Bi<sub>8</sub>Te<sub>3</sub> (bismuth telluride) (space group R-3m, No. 166); r²SCAN+rVV10; net moment 0.0 μB per atom
LiB<sub>6</sub>C(120) (space group Amm2, No. 38); r²SCAN+rVV10; surface energy 3.4 J/m²
Lu4Al2O9 (space group P21/c); an estimate of Ce³⁺'s light (r²SCAN+U ΔSCF and a learned potential's force constants, scaled to measurement); estimated energy of Ce³⁺'s 5d-4f emission 2.91 eV
Ca<sub>12</sub>PdV<sub>7</sub>O<sub>32</sub> (calcium palladium vanadium oxide) (space group P1, No. 1); r2SCAN (remark: the magnetic order is undecided); net moment 0.0 μB per atom
ZrSnO<sub>4</sub> (zirconium tin oxide) (space group Cmmm, No. 65); a search for hops corrected in HSE06 (with a learned potential, which alone relaxed some or all structures) (remark: here with no correction for the supercell's size); migration barrier for O by vacancies in all three directions, by HSE06 1.47 eV
BaSiO3 (space group R-3m), interstitial Ga; r²SCAN, against HSE06's band edges; defect's donor level, below the conduction-band bottom 1.38 eV; defect's acceptor level, above the valence-band top 4.10 eV; defect's deepest level, from the nearer band edge 1.98 eV
LiMgN (lithium magnesium nitride) (space group Pnma, No. 62); TASK; calculated band gap 3.7 eV [expt.: LiMgN (alloy, Fm-3m): band gap = 3.3 eV]
intermetallic Ba<sub>2</sub>Pd<sub>5</sub>Au<sub>12</sub> (space group R-3m, No. 166), compare: mixture; RPBE against the same mixture relaxed again; energy in RPBE above the mixture of its competing phases 2 meV per atom